LuZrF₆ in Fm3̄m was studied in MS0, where its formation energy equals -3.65 eV atom⁻¹.
Within LDA, Cu₂GaAlSe₂S₂ in P1 is found to have an orientationally averaged effective hole mass (harmonic average) of 0.341 mₑ and an energy relative to the composition-weighted average of Cu₂GaAlSe₄ and Cu₂GaAlS₄ in their I4̄ forms of 3.629 meV/atom.
Within r2SCAN, BaLa₂Ga₃ in P4/mmm is found to have an atomic volume of 29.0 Å³/atom.
Within PET-OMat-S (machine-learned potential), Pb2CaS3 in P-3m1 is found to have a compression modulus of 54 GPa.
Within PBEsol, Ca2CuZnO4 in P4/mmm is found to have an average DOS within approximately ±0.2 eV of the Fermi level of 0.088 states/eV per atom.
Within PET-MAD-S 1.6 (machine-learned potential), MoSbAs in Cmc2₁ is found to have a lowest zone-center optical phonon frequency (negative if imaginary) of 122.2 cm⁻¹.
Within PET-OMat-S (machine-learned potential), Al₂In₂P₃Sb in Pmm2 is found to have an atomic volume of 25.5 Å³/atom.
MgCa₂F₆ in P3̄1m was studied in PET-MAD-S 1.6+D3(BJ) (machine-learned potential), where its atomic volume equals 13.3 Å³/atom.
CsNa2Au3Br6 in C2/m was studied in B1WC, where its calculated lowest direct band-gap energy E_dir equals 4.195 eV.
Within PBEsol, GaAl₂P₃ in C222 is found to have an atomic volume of 20.4 Å³/atom.
Within N12-SX, BaSnF₆ in Cmme is found to have a calculated band gap of 6.96 eV.
MgRu2ZnGa2 in P-3m1 was studied in PBEsol, where its ρλ figure of merit for basal-plane transport equals 10.45 10⁻¹⁶ Ω m², its ρ × λ parallel to the c axis equals 30.91 10⁻¹⁶ Ω m², its ν (Hill average) equals 0.366, its speed of sound (longitudinal, polycrystalline) equals 4.987 km s⁻¹, its transverse acoustic velocity vT in polycrystalline form equals 2.291 km s⁻¹ and its Debye temperature from elastic constants equals 317.9 K.
Within MS1, Pd₂Te₂SeS in Pm is found to have an atomic volume of 21.2 Å³/atom.
Within HSE06+BSE, MgCa₃O₄ in P4̄3m is found to have a refractive index at 589 nm including excitonic effects of 1.933.
Within PBEsol, Rb₂Zn₂OSe₂ in C2/m is found to have a direction-averaged optical dielectric constant of 4.918 and a polarization-averaged long-wavelength refractive index of 2.218.
Within PET-OMAD-S (machine-learned potential), Ir₃RhIn₄ in Im3̄m (remark: doubtful: the cell and its end members may not have kept one structure) is found to have an energy relative to the composition-weighted average of RhIn and IrIn in their Pm3̄m forms of -1.063 meV/atom.
Within HSE06, Nb2MoAu in Fm-3m is found to have an average DOS within approximately ±0.2 eV of the Fermi level of 0.761 states/eV per atom and a Fermi velocity averaged over the Fermi surface of 4.015 10⁵ m/s.
Within DD-r²SCANH, orthorhombic perovskite YInO₃ is found to have a calculated band gap of 5.33 eV. Experiment gives YInO3 (P63cm) a band gap of 3.8 eV (powder, diffuse reflectance edge).
AlB₂N₃ in P4̄m2 (at 4.5 gigapascals) was studied in GLLB-SC, where its calculated band gap equals 4.29 eV.
In3AlS6 in Cm was studied in r²SCAN+D3(BJ), where its atomic volume equals 22.4 Å³/atom.
Within PET-OMat-S (machine-learned potential), monoclinic Cu₂GeS₃ (+1% (010) biaxial strain) (remark: without LO-TO splitting) is found to have a highest phonon wavenumber at q = 0 (without LO–TO splitting) of 368 cm⁻¹.
Within HSE06, PdNiO₂ in R3̄m (-0.5% (0001) biaxial strain) is found to have a lowest zone-center optical phonon frequency (negative if imaginary) of -238.7 cm⁻¹.
CaZnSbH in R3̄m was studied in PET-MAD-S 1.6 (machine-learned potential), where its Hill shear modulus equals 31.74 GPa, its Young's modulus E in the Hill approximation equals 77.22 GPa, its C11 equals 96.11 GPa, its C12 equals 25.24 GPa, its C13 equals 21.00 GPa and its C33 equals 83.26 GPa.
CsFeF₆ in R3̄m was studied in PBEsol+U, where its electron band mass equals 2.57 mₑ.